{"formula": "B2 NiAl", "xc": "WC", "average DOS within approximately ±0.2 eV of the Fermi level [states/eV per atom]": 0.415, "mean carrier speed at the Fermi energy [10⁵ m/s]": 6.990}
{"formula": "Cl3 In1", "sg": "C2/m", "xc": "SevenNet-l3i5+D3(BJ) (machine-learned potential)", "ΔEf [eV atom⁻¹]": -1.25, "measured": "formation enthalpy = -126 kcal/mol (298 K)"}
{"formula": "Ca1 S2 Y1", "sg": "P63/mmc", "xc": "DFT-PBEsol", "intrinsic resistivity at 300 K [μΩ·cm]": 25.4}
{"formula": "Al3 Ga1", "sg": "Pm-3m", "xc": "optPBE-vdW", "ΔEf [eV atom⁻¹]": 0.04}
{"formula": "Cd3ZnS3Te", "sg": "Pm", "xc": "DFT (LDA)", "remark": "doubtful: it includes the strain energy of another functional's geometry", "ΔEf [eV atom⁻¹]": -0.61}
{"formula": "beta-GaN", "case": "(110) biaxial strain, ε = -2%", "xc": "DFT-r2SCAN", "mean atomic volume [Å^3/atom]": 11.1, "measured": "unstrained GaN (P63mc): volume = 11.52 Å³/atom (diffraction)"}
{"formula": "As3 Hg1 Mg1 P1 Sn2", "sg": "P1", "case": "+2.25% (001) biaxial strain, out-of-plane dimension fixed", "xc": "DFT (LDA)", "energy relative to the unstrained structure [meV per atom]": 9.990, "average in-plane stress (tensile positive) [GPa]": 2.594}
{"formula": "C2 Nb2 Zr1", "sg": "R-3m", "xc": "vdW-DF-cx", "average DOS within approximately ±0.2 eV of the Fermi level [states/eV per atom]": 0.288}
{"formula": "In4 Ir1 Ni1", "sg": "P4/mmm", "case": "at the lattice parameters of IrNiSn4", "xc": "HISS", "computed energy gap [eV]": 0.00}
{"formula": "NaSc2BiO6", "sg": "R3", "xc": "SevenNet-0 (machine-learned potential)", "ΔEf [eV atom⁻¹]": -2.34}
{"formula": "Rh2 Ta1", "sg": "P63/mmc", "xc": "optPBE-vdW", "ΔEf [eV atom⁻¹]": -0.51}
{"formula": "Bi3 Fe2 Pd2 Sb1 Zr4", "sg": "C2", "xc": "PET-OMat-S (machine-learned potential)", "K0 [GPa]": 118}
{"formula": "K3RbCl4F4", "sg": "Amm2", "xc": "DFT-r2SCAN", "ρ [g cm⁻³]": 2.571, "mean NN distance [Å]": 2.379, "unit-cell edge length a [Å]": 5.410, "lattice parameter b [Å]": 5.409, "c [Å]": 18.56, "mean nearest-neighbour (NN) distance of rubidium for a coordination number of 5 [Å]": 2.744}
{"formula": "Cd1 Pb1 S1 Se1", "sg": "C2/m", "xc": "DFT-HSE06", "computed energy gap [eV]": 1.29}
{"formula": "Hf1 S3 Se5 Sn3", "sg": "P3m1", "xc": "HSE06+D3(BJ)", "remark": "without LO-TO splitting", "maximum zone-center phonon frequency (no LO-TO splitting) [cm^-1]": 342}
{"formula": "C6 Mo3 Ti1 V2", "sg": "P3m1", "xc": "optPBE-vdW", "mean atomic volume [Å^3/atom]": 10.0}
{"formula": "cristobalite-like GeSe2", "sg": "I-42d", "xc": "DFT-PBEsol", "computed energy gap [eV]": 1.33, "measured": "GeSe2 (amorphous): optical gap = 2.25 eV"}
{"formula": "LaBiAl2O6", "sg": "Imm2", "case": "-1.5% uniaxial strain along [100]", "xc": "DFT-HSE06", "computed direct gap Eg,dir [eV]": 4.938, "energy relative to the unstrained structure [meV per atom]": 2.447, "uniaxial stress (tension positive) [GPa]": -4.863}
{"formula": "La3 O1 Sn1", "sg": "Pm-3m", "xc": "DFT-PBEsol", "mean atomic volume [Å^3/atom]": 24.8}
{"formula": "Ga1 Pb1 Sc3", "sg": "Pm-3m", "xc": "PET-OMAD-S (machine-learned potential)", "ΔEf [eV atom⁻¹]": -0.23}
{"formula": "Pt3 Rh1", "sg": "Pm-3m", "xc": "DFT-HSE06", "remark": "doubtful", "mean carrier speed at the Fermi energy [10⁵ m/s]": 3.881}
{"formula": "Ge2 Pb1 Sn1 Te6", "sg": "P312", "case": "(0001) biaxial strain, ε = +1%", "xc": "r2SCAN+SOC", "average DOS within approximately ±0.2 eV of the Fermi level [states/eV per atom]": 0.297}
{"formula": "As2 Na2 Th1", "sg": "P-3m1", "case": "(11-20) biaxial strain, ε = -1.2%", "xc": "DFT-HSE06", "mean atomic volume [Å^3/atom]": 25.9}
{"formula": "C1 Si3", "sg": "R3m", "xc": "DFT-PBEsol", "average DOS within approximately ±0.2 eV of the Fermi level [states/eV per atom]": 0.215}